Calculated properties

Within GGA-PBEsol, Fe6TeSe5 [#155] is found to have a maximum atom-resolved spin moment of 2.929 μ_B. ZnVF5 [#15] was studied in PBE+U, where its maximum atom-resolved spin moment equals 1.900 μ_B. Within PBE+U, Ca2LaFeO6 [#148] (-2.4% (0001) biaxial strain) is found to have a maximum atom-resolved spin moment of 3.097 μ_B. NaCo2BiO4 [#129] was studied in PBE+U, where its maximum atom-resolved spin moment equals 2.620 μ_B. SrV3O8 [#11] was studied in r2SCAN meta-GGA, where its maximum atom-resolved spin moment equals 0.950 μ_B. NaCrO2 [#12] (at the lattice parameters of CuCrO2) was studied in GGA-PBEsol, where its maximum atom-resolved spin moment equals 2.175 μ_B. HfVO4 [#31] was studied in PBE+U, where its maximum atom-resolved spin moment equals 1.011 μ_B. EuPt2B [P6222] was studied in PBE+U, where its maximum atom-resolved spin moment equals 6.680 μ_B. KSrCoO3 [#64] was studied in r2SCAN meta-GGA, where its maximum atom-resolved spin moment equals 2.800 μ_B. Within PBE+U, Li2MnSeO6 [#34] is found to have a maximum atom-resolved spin moment of 3.110 μ_B. Eu4RuRh6Si6 [#229] was studied in PBE+U, where its maximum atom-resolved spin moment equals 6.620 μ_B. Within PBE+U, LaFeTi2O6 [I-42m] (on the lattice of LaFeSc2O6) is found to have a maximum atom-resolved spin moment of 3.636 μ_B. Within HSE06+D3(BJ), TaTiN2 [P-6m2] is found to have a maximum atom-resolved spin moment of 0.553 μ_B. Within GGA-PBE, GdAlO3 [#167] (+1% strain applied along the [1-100] axis) is found to have a maximum atom-resolved spin moment of 6.779 μ_B. Measurements on unstrained GdAlO3 (Pnma) find an ordered moment of 6.1 μB (for Gd, below 0.83 of the Néel temperature, neutron diffraction). Within r2SCAN meta-GGA, NaNiPO4 [#62] is found to have a maximum atom-resolved spin moment of 1.690 μ_B. RbZnMnF6 [#74] was studied in r2SCAN meta-GGA, where its maximum atom-resolved spin moment equals 3.740 μ_B. Within RPBE, monoclinic Li2MnO3 (-0.75% strain applied along the [100] axis) (remark: not the ground state) is found to have a maximum atom-resolved spin moment of 2.653 μ_B. Experiment gives Li2MnO3 (C2/m) an ordered moment of 2.29 μB (for Mn, roughly, at 10 K, by neutron diffraction, on a single crystal). CuFePt2F12 [#2] was studied in HSEsol, where its maximum atom-resolved spin moment equals 3.810 μ_B. Within r2SCAN+rVV10, Zr2WTiO8 [Pm] is found to have a maximum atom-resolved spin moment of 1.394 μ_B. Bi2Mn2Al2O9 [#55] was studied in PBE+U, where its maximum atom-resolved spin moment equals 3.830 μ_B. Within GGA-PBEsol, La2RuAlO6 [P4/mmm] (remark: doubtful) is found to have a maximum atom-resolved spin moment of 0.206 μ_B. LuFeB3P [#55] was studied in GGA-PBE, where its maximum atom-resolved spin moment equals 0.780 μ_B. Within PBE+U, LiVSeO4 [#62] is found to have a maximum atom-resolved spin moment of 1.910 μ_B. Mn2Au3Ni3 [#115] (at the lattice parameters of Mn2Pd3Ni3) was studied in GGA-PBE, where its maximum atom-resolved spin moment equals 3.777 μ_B. Zr4Mo5Mn3 [#194] was studied in GGA-PBE, where its maximum atom-resolved spin moment equals 1.460 μ_B. EuCdZnP2 [#156] (-3% (11-20) biaxial strain) was studied in PW91, where its maximum atom-resolved spin moment equals 6.708 μ_B. BaMnSb2 [#139] was studied in HSE06 hybrid DFT, where its maximum atom-resolved spin moment equals 4.317 μ_B. Experiment gives it an ordered moment of 3.95 μB (for Mn, at 4 K, by neutron diffraction, on a single crystal). Within rVV10, TiReS2Se2 [P3m1] is found to have a maximum atom-resolved spin moment of 0.288 μ_B. TiBiSc2O6 [#146] (at the lattice parameters of TiBiFe2O6) was studied in revPBE, where its maximum atom-resolved spin moment equals 0.275 μ_B. Within PBE+U, MgGd2Ni2 [#127] is found to have a maximum atom-resolved spin moment of 6.970 μ_B. Within r2SCAN meta-GGA, CuAlCr4S8 [#216] (-0.75% (001) biaxial strain) is found to have a maximum atom-resolved spin moment of 2.750 μ_B. Experiment gives unstrained CuAlCr4S8 (F-43m) an ordered moment of 2.2 μB (for Cr, 2 K, powder neutron diffraction). Within PBE+U, KFe3Al8O17 [#8] is found to have a maximum atom-resolved spin moment of 4.280 μ_B.